Compound  Space group  Case  Method  Remark  Result  measured
YSc4InN6  C2/m, No. 12  +1.6% (001) biaxial strain  DFT (PBEsol)  -  hole mass (harmonic mean over directions) 0.470 m_e; energy relative to the unstrained cell 7.894 meV/atom; mean in-plane stress, positive in tension 6.648 GPa  -
TaVH  Cm, No. 8  -  r2SCAN meta-GGA  -  density of states within about 0.2 eV of the Fermi level 0.594 states/eV per atom; mean Fermi velocity 4.621 10⁵ m/s  -
WNbCo6  P-6m2  -  PET-OMat-S (machine-learned potential)  without LO-TO splitting  highest zone-center phonon 290 cm-1  -
SnGeSe4  I-4, No. 82  +1.5% (001) biaxial strain  WC  doubtful: it relaxed to a cell whose proportions differ from the given one's by over 8%  hole mass (harmonic mean over directions) 0.346 m_e; energy relative to the unstrained cell 0.229 meV/atom; mean in-plane stress, positive in tension 0.091 GPa  -
HfVN2  P-6m2, No. 187  -  MS2  doubtful  mean Fermi velocity 3.210 10⁵ m/s  -
TiWNbC2  R3m, No. 160  -  DFT (PBEsol)  -  density of states within about 0.2 eV of the Fermi level 0.375 states/eV per atom  -
δ-tungsten mononitride  P-6m2, No. 187  +3% (0001) biaxial strain, out-of-plane dimension fixed  DFT (PBE)  without LO-TO splitting  highest zone-center phonon 407 cm-1  -
Mo6PbS8 Chevrel phase  -  +2.4% (0001) biaxial strain, out-of-plane dimension fixed  DFT (PBEsol)  -  energy relative to the unstrained cell 9.743 meV/atom; mean in-plane stress, positive in tension 3.309 GPa  -
HgZnS2  P3m1  -1% uniaxial strain along [11-20]  DFT (PBE)  -  lattice constant a 4.026 Å; lattice constant c 20.12 Å; density 5.864 g/cm³; mean distance to the nearest neighbour 2.440 Å; shortest distance from S to its first shell of neighbours 2.347 Å; longest distance from S to its first shell of neighbours 2.560 Å  -
ZrTiO4  I41/amd  -  PET-MAD-S 1.6 (machine-learned potential)  -  volume 12.3 Å³/atom  -
TaNi2  I4/mmm, No. 139  -  r2SCAN meta-GGA  -  volume 12.9 Å³/atom  volume 13.11 Å³/atom (diffraction)
SrBaNb2O6  Fm-3m  -  DFT (PBE)  -  formation energy -2.87 eV/atom  -